First-principles data

compound & symmetry & case & theory & remark & result & experiment \\
\hline
CsCl-type SrTe & Pm-3m & (110) surface & r2SCAN+rVV10 & - & E$_{surf}$ 0.52 J/m^2 & - \\
pyrochlore Lu2Zr2O7 & Fd-3m & (331) surface & r2SCAN meta-GGA & perhaps lowered by a distortion & E$_{surf}$ 1.10 J/m^2 & - \\
VCr2C2 & Cmcm & - & DFT (PBEsol) & - & volume per atom 8.9 Å^3/atom & volume 9.27 Å³/atom (diffraction) \\
CaPdIn & Pnma & (101) surface & r2SCAN meta-GGA & - & H$_2$S adsorption energy ΔE$_{ads}$ in the molecular state from r2SCAN -0.65 eV & - \\
T′-La2CuO4 & I4/mmm & - & r2SCAN meta-GGA & - & enthalpy of formation -2.84 eV/atom & - \\
Mg$_2$Ni$_3$Si Laves phase & - & (10$\bar{1}$1) facet, spin-unpolarized & r2SCAN meta-GGA & - & E$_{surf}$ 1.89 J/m^2 & - \\
RuO$_2$ (ruthenium dioxide) & #136 & - & r2SCAN meta-GGA & - & contribution of {001} to the surface area of the equilibrium crystal shape (ECS) 0.0 % & - \\
Ag2SiS3 & P21/c & - & r2SCAN meta-GGA & - & volume per atom 21.5 Å^3/atom & - \\
Ge$_3$Ti$_3$V$_2$ & #193 & - & r2SCAN meta-GGA & - & smallest unscreened plasma frequency for any polarisation direction 1.44 eV; maximum directional plasma frequency ω$_p$,max 2.47 eV; plasma frequency ω$_p$ along a 1.44 eV; Drude plasma frequency for E ∥ b 1.44 eV; plasma energy along the c direction 2.47 eV; Fermi velocity (RMS average) 2.19 10⁵ m/s & - \\
Bi$_5$In$_5$Sn$_2$ & #12 & (100) facet & RPBE & - & E$_{surf}$ 0.19 J/m^2 & - \\
Sc4Sb3 & I-43d & - & r2SCAN meta-GGA & - & crystallographic density D$_x$ 5.47 g/cm^3; decomposition energy (negative if stable) 16 meV atom⁻¹; E$_{coh}$ 4.41 eV/atom; DOS at E$_F$ 0.34 per eV per atom & - \\
CoSi$_2$Y$_2$ & #12 & - & r2SCAN meta-GGA & the magnetic order is undecided & maximum magnetic moment on an individual atom 0.93 μ_B; spontaneous magnetization 0.16 T; spin polarization ratio at the Fermi energy (absolute value) 28 %; energy of the lowest non-ferromagnetic order relative to the ferromagnetic state 2 meV per magnetic atom & - \\
Hf$_5$N$_3$Sn$_2$ & #166 & - & r2SCAN meta-GGA & - & total magnetic moment per atom 0.00 μB/atom & - \\
GdTe$_6$Th & #38 & - & r2SCAN+rVV10 & - & volume per atom 31.0 Å^3/atom & - \\
copper(II) tetracyanidoborate & C2/m, monoclinic & - & HSE06 hybrid DFT & - & calculated E$_{gap}$ 4.79 eV & - \\
O$_4$Sn$_2$Ti & #135 & - & r2SCAN meta-GGA & - & crystallographic density D$_x$ 5.38 g/cm^3; decomposition energy (negative if stable) 23 meV atom⁻¹; E$_{coh}$ 5.43 eV/atom & - \\
Sr15Cu8InIr8O48 & P1 & - & r2SCAN+U & - & enthalpy of formation -1.85 eV/atom & - \\
TiAs (titanium arsenide) & #194 & (10$\bar{1}$2) facet & r2SCAN+rVV10 & - & vacuum work function 3.65 eV & - \\
TiNbFe4 & P-3m1 & - & DFT (PBEsol) & the magnetic order is undecided & maximum magnetic moment on an individual atom 1.00 μ_B; spontaneous magnetization 0.00 T; spin polarization ratio at the Fermi energy (absolute value) 0.00 % & - \\
Cu$_4$GdMg & #216 & - & r2SCAN meta-GGA & - & compression modulus 100 GPa & - \\
NbO$_6$SnTa & #8 & (10$\bar{1}$) facet & r2SCAN meta-GGA & - & E$_{surf}$ 0.55 J/m^2 & - \\
GeN$_2$OZn$_2$ & #186 & - & r2SCAN meta-GGA & - & volume per atom 11.5 Å^3/atom & - \\
LaAsO3 & P21/m & - & HSE06 hybrid DFT & - & total magnetic moment per atom 0.00 μB/atom & - \\
BiK$_3$O$_3$ & #217 & - & HSE06+D3 & - & volume per atom 20.6 Å^3/atom & - \\
BS$_3$Y$_4$ & #65 & - & r2SCAN+rVV10 & - & compression modulus 93 GPa & - \\
Fe$_2$O$_5$P & #15 & - & HSE06 hybrid DFT & - & calculated E$_{gap}$ 0.81 eV & - \\
B$_2$Ni$_6$Si & #71 & F interstitial ($\mathrm{F_{i}}$) & r2SCAN meta-GGA & - & single-atom fluorine binding energy in the host -0.93 eV; partial atomic volume of a single added F atom 12.1 Å^3; change in total magnetization of the cell upon insertion of one F atom 0.00 μ_B & - \\
CCePRu$_2$ & #63 & - & r2SCAN+rVV10 & the magnetic order is undecided & maximum magnetic moment on an individual atom 0.64 μ_B; spontaneous magnetization 0.00 T; spin polarization ratio at the Fermi energy (absolute value) 0.00 %; energy of the lowest non-ferromagnetic order relative to the ferromagnetic state -2 meV per magnetic atom & - \\
CIPS (CIPS) & - & - & r2SCAN+rVV10 & - & total magnetic moment per atom 0.00 μB/atom & - \\
GaHo$_3$S$_6$ & #36 & (110) facet & r2SCAN meta-GGA & - & E$_{surf}$ 0.64 J/m^2 & - \\
corundum-type indium oxide & - & - & the study of doping limits (r2SCAN, against HSE06's band edges) & - & n-type doping limit below the conduction band minimum -2.12 eV; lowest Fermi level attainable by p-type doping, referenced to the VBM 0.94 eV & - \\
Li4Hf3S8 & R-3m & - & r2SCAN+rVV10 & - & volume per atom 18.4 Å^3/atom & - \\